DFT results

ordered MnSe0.5Te0.5 (space group Cm, no. 8) (-2% (010) biaxial strain) was studied in PBEsol, where its volume equals 25 Å³ per atom.
Li1 Sc1 Sn1 (space group F-43m, no. 216) was studied in PBEsol, where its volume equals 20 Å³ per atom.
Ag3 Pd3 Sn2 (space group Pmm2, no. 25) (+2% (001) biaxial strain) was studied in MACE-MPA-0 (machine-learned potential), where its volume equals 18 Å³ per atom.
Nb1 P1 (space group P6_3/mmc, no. 194) was studied in PBE, where its volume equals 16 Å³ per atom.
Within PET-OMAD-S (machine-learned potential), LiAlW2O8 (space group P2) (-1.5% biaxial strain in the (100) plane) is found to have a volume of 10 Å³ per atom.
Experimentally, Si3N4 (P63/m) has a volume of 10.39 Å³/atom (200 K, diffraction). gamma-Si3N4 was studied in CHGNet 0.3.0 (machine-learned potential), where its volume equals 8 Å³ per atom.
Experiment gives unstrained LiBr (Fm-3m) a volume of 20.81 Å³/atom (diffraction). wurtzite LiBr (space group P6_3mc, no. 186) (uniaxial strain ε = -3% along [1-100]) was studied in PET-MAD-S 1.6 (machine-learned potential), where its volume equals 25 Å³ per atom.
MgIn2HfO6 (space group P-3m1) (+1.5% uniaxial strain along [11-20]) was studied in PBEsol, where its volume equals 13 Å³ per atom.
As1 Ga6 (space group R-3m, no. 166) was studied in PET-OMAD-S (machine-learned potential), where its volume equals 23 Å³ per atom.
As measured, unstrained CdTe (F-43m) has a volume of 34.01 Å³/atom (diffraction). wurtzite CdTe (-0.5% (0001) biaxial strain) was studied in Stillinger-Weber (force field), where its volume equals 34 Å³ per atom.
Within PBEsol, Ge1 Sc2 Se1 Te3 (space group Imm2, no. 44) (uniaxial strain ε = +1.5% along [001]) is found to have a volume of 27 Å³ per atom.
Within GFN1-xTB (tight binding), zinc blende Sn0.5Ge0.5 (under 1 GPa) is found to have a volume of 28 Å³ per atom.
Experimentally, Se (P3221) has a volume of 27.26 Å³/atom (diffraction). Within r2SCAN+D3(BJ), trigonal Se is found to have a volume of 27 Å³ per atom.
When Ag (Fm-3m) at ambient pressure is measured, the volume is 17.05 Å³/atom (293 K, diffraction). 3C-Ag (under 3 GPa) was studied in CHGNet 0.3.0 (machine-learned potential), where its volume equals 17 Å³ per atom.
PbSrSn2O6 (space group Fm-3m) was studied in MACE-MPA-0 (machine-learned potential), where its volume equals 14 Å³ per atom.
ordered Ta0.5Nb0.5Si (space group R-3m, no. 166) (under 12 GPa) was studied in PBEsol, where its volume equals 16 Å³ per atom.
Within rVV10, Ba1 Br1 I1 (space group F-43m, no. 216) (under 8 GPa) is found to have a volume of 36 Å³ per atom.
In experiments on Si (Fd-3m), the volume is 20.02 Å³/atom (298 K, diffraction). hexagonal diamond Si (space group P63/mmc) was studied in rSCAN, where its volume equals 20 Å³ per atom.
Mn1 O6 Ru1 V2 (space group R3, no. 146) was studied in PET-OMat-S (machine-learned potential), where its volume equals 11 Å³ per atom.
Within GFN1-xTB (tight binding), Al2 As3 Ga1 (space group Imm2, no. 44) is found to have a volume of 22 Å³ per atom.
C4 Hf4 O1 Zr1 (space group R3m, no. 160) (uniaxial strain ε = +1.6% along [1-100]) was studied in MACE-MPA-0 (machine-learned potential), where its volume equals 13 Å³ per atom.
In experiments on unstrained O2 Si1 (P3221), the volume is 12.57 Å³/atom (diffraction). Within Tersoff (force field), O2 Si1 (space group Imma, no. 74) (+0.8% (100) biaxial strain) is found to have a volume of 20 Å³ per atom.
Within EAM (force field), Cu7 Ni1 (space group Cmmm, no. 65) (under 8 GPa) is found to have a volume of 11 Å³ per atom.
Within PBE, CuAu-ordered InGaP2 (space group P-4m2) is found to have a volume of 24 Å³ per atom.